DD-RSH-CAM with spin-orbit coupling predicts that tetragonal SnZn2S4 (I-42m, no. 121) has a theoretical DD-RSH-CAM direct–fundamental gap difference Eg,dir − Eg of 0.00 eV. r2SCAN gives cubic Ti3HfC4 (Pm-3m, no. 221) a shear modulus of 190 GPa and an elastic modulus of 455 GPa. r2SCAN+rVV10 predicts that tetragonal Zr2Sb2H (001) (P-4m2, no. 115) has a work function of 4.6 eV. r2SCAN+rVV10 predicts that monoclinic FeGe3S8F48 (C2/m, no. 12) has a shear modulus of 6 GPa and an elastic modulus of 17 GPa. In the lab, YMnO3 (hexagonal, P63cm) shows a density of 5.14 g/cm³ (single crystal). r2SCAN gives orthorhombic YMnO3 (Pnma) a density of 5.65 g cm⁻³, an energy relative to the most stable decomposition products of -24 meV per atom and a cohesive energy of 6.20 eV per atom. r2SCAN gives tetragonal InPd6Ta (P4/mmm, no. 123) a shear modulus of 82 GPa and an elastic modulus of 216 GPa. r2SCAN predicts that the (111) surface of Ta2V3Si3 (I4cm) has a surface energy per unit area of 2.8 J/m^2. r2SCAN gives orthorhombic Ag3Li4 (Immm, no. 71) a B0 of 39 GPa. PBE0 gives Ca3La2Ag3ScF18 (P3) a ΔEf of -3.5 eV per atom. r2SCAN predicts that cubic Pd2ZrCa (Fm-3m, no. 225) has an area-averaged γ of the equilibrium crystal shape (ECS) of 0.901 J/m^2, an area fraction of the dominant facet family in the Wulff shape of 99 %, an equilibrium crystal shape (ECS) flatness of 1, a crystal elongation from the Wulff construction of 1, a sphericity of the equilibrium crystal shape of 0.91 and an E_f of a 5 nm nanoparticle of -0.411 eV per atom. r2SCAN+rVV10 gives monoclinic SrAs2 (P21/m, no. 11) a net magnetic moment μ of 0.0 μB/atom. r2SCAN+rVV10 predicts that orthorhombic BiSbS3 (Pnma, no. 62) has an Eb (hydrogenic acceptor) of 9.2 meV, an acceptor Bohr radius of 13.1 Å, a hydrogenic donor binding energy of 1.4 meV, an effective Bohr radius of a hydrogenic donor of 88.4 Å and a static permittivity εs in the screened Coulomb potential of a point charge of 61.2. r2SCAN+rVV10 gives MnSn2Br6 (C2/m) a ΔEf of -1.0 eV per atom. the study of a defect (r2SCAN, against HSE06's band edges) gives Co on In's site in In2AlN3 (Cmc21) a formation energy of the defect with the Fermi level at mid-gap, under growth conditions that favour it of 1.85 eV. r2SCAN+rVV10 predicts that monoclinic Cd2Cu2Ba2S5 (100) (C2/m, no. 12) has a surface energy per unit area of 0.7 J/m^2. r2SCAN predicts that brownmillerite In2Sr2O5 has a clamped-ion permittivity ε∞ computed with the r2SCAN functional of 3.85. r2SCAN gives rhombohedral BiLaO3 (R3c, no. 161) a density of 7.68 g cm⁻³, an energy relative to the most stable decomposition products of 83 meV per atom and a cohesive energy of 5.40 eV per atom. r2SCAN predicts that monoclinic Ga2Sr3O6 (P21, no. 4) has an atomic volume of 16 Å3/atom. r2SCAN predicts that monoclinic RuNiNd2O6 (P21/c, no. 14) (remark: 4f moments left out) has a maximum atomic magnetic moment μ_max of 1.58 μ_B, a volume magnetization μ0M of 0.00 T and an energy of the lowest non-ferromagnetic order relative to the ferromagnetic state of -23 meV per magnetic atom. HSE06 predicts that monoclinic C5H8O4 (P21/c, no. 14) has a theoretical minimum direct band gap of 4.83 eV. r2SCAN+rVV10 predicts that orthorhombic InRbTe (Cmcm, no. 63) has a net magnetic moment μ of 0.0 μB/atom. r2SCAN+rVV10 predicts that orthorhombic IrTeI (Pmmn, no. 59) has an atomic volume of 29 Å3/atom. In the lab, Cu2SrSb2 (P4/nmm) shows a band gap of 0 eV (a metal, no gap). HSE06 gives tetragonal Cu2SrSb2 (P4/nmm, no. 129) a theoretical band gap Eg of 0.0 eV. r2SCAN+rVV10 predicts that orthorhombic YAsS (Pnma, no. 62) has an E_form of the lowest-energy stoichiometric antisite pair of 5.06 eV. r2SCAN+rVV10 gives tetragonal AlNd5Te4 (I4/m, no. 87) (remark: 4f moments left out) a net magnetic moment μ of 0.0 μB/atom. a learned potential, harmonic, on a structure that the potential relaxed and DFT didn't gives rhombohedral In8BeY7Te16 (R-3m, no. 166) (element: Be) a lowest Γ-point optical phonon frequency from a machine-learned potential (negative if imaginary) of -163 cm^-1, a highest zone-centre mode wavenumber from an ML force field neglecting LO/TO splitting of 194 cm^-1, a lowest phonon frequency at cell-doubling wavevectors from a machine-learning potential (negative if imaginary) of -164 cm^-1, a MLIP minimum phonon frequency ω_min (negative if imaginary, otherwise 0) of -164 cm^-1 and a maximum phonon frequency (machine-learning potential) of 194 cm^-1. HSE06 predicts that monoclinic Hf3As (C2/c, no. 15) has a theoretical band gap Eg of 0.0 eV. r2SCAN gives La2ZnFeO6 (C2/m) a ΔEf of -2.7 eV per atom. r2SCAN+rVV10 predicts that monoclinic CdAgTlTe3 (110) (Cm, no. 8) has a surface energy per unit area of 0.4 J/m^2. r2SCAN+U predicts that tetragonal Sn2TiO6 (P42/mnm, no. 136) has a B0 of 217 GPa. band alignment in G0W0 (on r2SCAN's bands) predicts that orthorhombic PbCaBa (010) (Pnma, no. 62) has a G₀W₀ ionisation potential (IP) of 3.67 eV and a depth of the G0W0 quasiparticle conduction band edge below the vacuum level of 2.98 eV. the study of a defect (r2SCAN, against HSE06's band edges) gives substitutional Ru on the vanadium site (Ru_V) in orthorhombic V2Bi24O41 (P222, no. 16) a formation energy of the defect with the Fermi level at mid-gap, under growth conditions that favour it of 1.23 eV.